Computed values

DFT (r2SCAN) predicts that tetragonal MgTi₂Rh₃ (P4/mmm, #123) has a volume per atom of 14.8 A^3/atom.
SevenNet-0 (machine-learned potential) predicts that rhombohedral Ce₂Rh (R3̄m, #166) (remark: doubtful: it relaxed to a cell whose proportions differ from the given one's by over 8%) has a volume per atom of 26.6 A^3/atom.
PET-OMat-S (machine-learned potential) predicts that B1 indium phosphide (-0.75% strain applied along the [111] axis) has a volume per atom of 21.2 A^3/atom. Experimentally, unstrained InP (F-43m) has a volume of 25.41 Å³/atom (diffraction).
PET-OMat-S (machine-learned potential) predicts that rhombohedral Ti₂Pd₂GeSi (R3m, #160) has a volume per atom of 17.3 A^3/atom.